Calculated properties

Ba₂MgSbO₆ (Fm3̄m) | mBEEF | DOS near E_F (about ±0.4 eV): 0.672 states/eV per atom
CoNi6Ge4 (P3m1), neutral Ge vacancy (next to 10 Ni), 33-atom cell | DFT-r2SCAN | DOS near E_F (about ±0.4 eV): 0.699 states/eV per atom
FeCo₂Ga intermetallic (Fm3̄m) | DFT-r2SCAN | DOS near E_F (about ±0.4 eV): 0.465 states/eV per atom | electron spin polarization in an energy window around E_F: -14.63 % | maximum site-projected spin moment: 2.914 μB
In₄SbSe₃ (I4/mmm), neutral point defect Sb_Se (site 2 of 2), 32-atom cell | HISS | DOS near E_F (about ±0.4 eV): 0.267 states/eV per atom
Pd2BiTe3 (P-3m1), P substituting for Te, 1 in 18 | TM | DOS near E_F (about ±0.4 eV): 0.488 states/eV per atom
Mg₁₂B₂₃C (C2/m), close pair | DFT-r2SCAN | DOS near E_F (about ±0.4 eV): 0.200 states/eV per atom | E_int of the pair (< 0 for attraction): 0.562 eV
Ta₂RhNi₈ intermetallic (P1̄) | BLYP (remark: doubtful: the average over energy may be far from the value at the Fermi level itself, and can even change the other way) | DOS near E_F (about ±0.4 eV): 0.993 states/eV per atom
Ce₅Fe₂B₆ (cerium iron boride) (R3̄m), neutral point defect V_Ce (17-fold site), 52-atom cell | BEEF-vdW (remark: doubtful: this method may have relaxed the cell to another structure than the given one) | DOS near E_F (about ±0.4 eV): 1.275 states/eV per atom
Ti4MoSi3 (Cmmm), neutral Ti-on-Mo antisite, 32-atom cell | r²SCAN+D3(BJ) | DOS near E_F (about ±0.4 eV): 0.728 states/eV per atom
3R-TaSe2 (R3m) | DFT (LDA) | DOS near E_F (about ±0.4 eV): 0.669 states/eV per atom
Cu4ZnAl3 (Pmma), Sn substituting for Al (site 1 of 3), 1 in 12 | DFT (LDA) | DOS near E_F (about ±0.4 eV): 0.221 states/eV per atom
Ba₆NO₃F₂ (C2/m) | HSE12 | DOS near E_F (about ±0.4 eV): 0.172 states/eV per atom
Ir₇Si (iridium silicide) (Fm3̄m), neutral point defect V_Ir (next to 10 Ir and 2 Si), 32-atom cell | OFR2 (remark: doubtful: the k-mesh, or the interpolation on it, may be too coarse) | DOS near E_F (about ±0.4 eV): 0.830 states/eV per atom
CsCo2Se2 (I4/mmm) | DFT-PBEsol | DOS near E_F (about ±0.4 eV): 0.864 states/eV per atom | electron spin polarization in an energy window around E_F: 23.56 % | maximum site-projected spin moment: 0.747 μB; vs observed: ordered moment = 0.772 μB (single crystal, for Co, 10 K, single-crystal neutron diffraction)
TiAu₂ intermetallic (I4/mmm), point defect Sc_Au, 1 in 18 | DFT-PBEsol | DOS near E_F (about ±0.4 eV): 0.766 states/eV per atom | electron spin polarization in an energy window around E_F: 21.20 % | total magnetization of the cell: 5.589 μB | maximum site-projected spin moment: 0.754 μB
Ag₂Cu intermetallic (P4/mmm), neutral point defect V_Cu, 24-atom cell | DFT-PBEsol | DOS near E_F (about ±0.4 eV): 0.288 states/eV per atom